Calculated properties

When monoclinic SrAlH$_3$ in No. 11 is calculated with HSE, the net moment is 0.0 μB per atom. We ran GGA-PBE on tetragonal KH$_4$F$_5$ in No. 121 and found that its density is 1.60 g/cm³, its energy above competing phases is 29 meV/atom and its cohesive energy is 3.46 eV/atom. Experimentally, KH4F5 (scheelite type, I41/a) has a density of 1.7 g/cm³ (single crystal, X-ray density, single-crystal X-ray diffraction). When hexagonal LiF in No. 194 is calculated with HSE, the calculated band gap is 11.5 eV. Measurements on LiF (Fm-3m) find a band gap of 14.2 eV. We ran r²SCAN on rhombohedral V$_3$Mo$_3$Si$_2$ in No. 155 and found that its volume is 14 Å³ per atom. We ran HSE06 with spin-orbit coupling on ZnB2S4 in No. 82 and found that its calculated band gap is 3.7 eV. When trigonal GaTeCl in No. 156 is calculated with r2SCAN+rVV10, the energy of formation is -0.8 eV per atom. When hexagonal ZrBeC in No. 194 is calculated with r²SCAN, the energy of formation is -0.6 eV per atom. We ran r2SCAN+rVV10 on triclinic KSbSe$_2$ in No. 2 and found that its net moment is 0.0 μB per atom.